First-principles data

RbCuO2 (Cmcm); r²SCAN; V/N: 19.4 Å3/atom [experimental value: volume 19.50 Å³/atom (diffraction)]
YNiSb2 (No. 129); r2SCAN+U; V/N: 22.3 Å3/atom
TiNb2Al3 (No. 123); r²SCAN; V/N: 16.5 Å3/atom
Ag4GaTa3O12 (R-3); r²SCAN; V/N: 11.6 Å3/atom
CaAlGeN3 (Cc); r²SCAN; V/N: 12.5 Å3/atom
Mg14SnTe16 (Cm); r2SCAN+rVV10; V/N: 33.8 Å3/atom
LiAg24Sr7F48 (No. 35); r²SCAN; V/N: 16.7 Å3/atom
Mg7Zn3O10 (No. 187); HSE; V/N: 11.1 Å3/atom